DFT results

Crystal, Symmetry, Case, Functional, Result, experiment
HfNbIr2O8, C2/m, "N substituting for O (next to 1 Hf and 2 Ir), 12.5% N", DFT (PBE), lattice parameter a 9.418 angstrom; b 6.374 angstrom; unit-cell parameter c 4.720 angstrom; average distance from the impurity site to the 3 nearest atoms 2.031 angstrom; relative change in mean atomic volume 0.866 %, -
LiNbO2, P63/mmc, "F substituting for O, 1 in 16", DFT (r2SCAN), lattice parameter a 2.897 angstrom; unit-cell parameter c 10.56 angstrom; average distance from the impurity site to the 6 nearest atoms 2.213 angstrom; relative change in mean atomic volume 0.982 %, -
L12 Fe3Pd, -, -, DFT (PBE), lattice parameter a 3.735 angstrom; theoretical density 8.733 g/cm^3; avg. NN distance rNN 2.641 angstrom; shortest interatomic distance 2.641 angstrom, a = 3.818 Å (diffraction)
TaMoN2, "P-3m1, #164", "C substitutional on N (CN), doped with 25% carbon", DFT (PBE), lattice parameter a 2.917 angstrom; unit-cell parameter c 5.786 angstrom; average distance from the impurity site to the 6 nearest atoms 2.213 angstrom; relative change in mean atomic volume 1.446 %, -
cubic STO, -, "Ni substitutional on Ti (NiTi), 1/8 substitution", DFT (PBEsol), lattice parameter a 3.876 angstrom; average distance from the impurity site to the 6 nearest atoms 1.896 angstrom; relative change in mean atomic volume -1.535 %, -
CsAu3O2, "P-3m1, #164", -, DFT (PBEsol), lattice parameter a 5.906 angstrom; unit-cell parameter c 5.025 angstrom, -
PbSiGe2, "R3m, #160", -, DFT (PBEsol), lattice parameter a 4.167 angstrom; unit-cell parameter c 20.79 angstrom; theoretical density 6.066 g/cm^3; avg. NN distance rNN 2.485 angstrom; shortest interatomic distance 2.393 angstrom, -
Zr2FeCo3, "R-3m, #166", "Na substitutional on Zr (NaZr), doped with 25% sodium", DFT (PBE), lattice parameter a 4.984 angstrom; unit-cell parameter c 11.74 angstrom; average distance from the impurity site to the 16 nearest atoms 2.920 angstrom; relative change in mean atomic volume 0.470 %, -
RuIr, "P4/mmm, #123", -, DFT (PBEsol), lattice parameter a 2.682 angstrom; unit-cell parameter c 3.805 angstrom; theoretical density 17.79 g/cm^3; avg. NN distance rNN 2.682 angstrom; shortest interatomic distance 2.682 angstrom, -
CdHgS2, "P3m1, #156", "As substitutional on S (AsS) (next to 1 Cd and 3 Hg), 1/18 substitution", DFT (PBEsol), lattice parameter a 4.146 angstrom; unit-cell parameter c 6.793 angstrom; average distance from the impurity site to the 4 nearest atoms 2.555 angstrom; relative change in mean atomic volume 0.514 %, -
Bi3AsSe6, "Cm, #8", -, PBE+D3(BJ), lattice parameter a 18.95 angstrom; b 4.048 angstrom; unit-cell parameter c 7.053 angstrom; theoretical density 7.271 g/cm^3; avg. NN distance rNN 2.790 angstrom; angle β between the conventional lattice vectors a and c 97.02 °, -
Fe4Pt3Pd, "Cmmm, #65", "Ni substitutional on Pt (NiPt) (next to 8 Fe, 2 Pd and 2 Pt), doped with 16.7% nickel", DFT (PBE), lattice parameter a 5.401 angstrom; b 10.78 angstrom; unit-cell parameter c 3.752 angstrom; average distance from the impurity site to the 12 nearest atoms 2.646 angstrom; relative change in mean atomic volume -2.150 %, -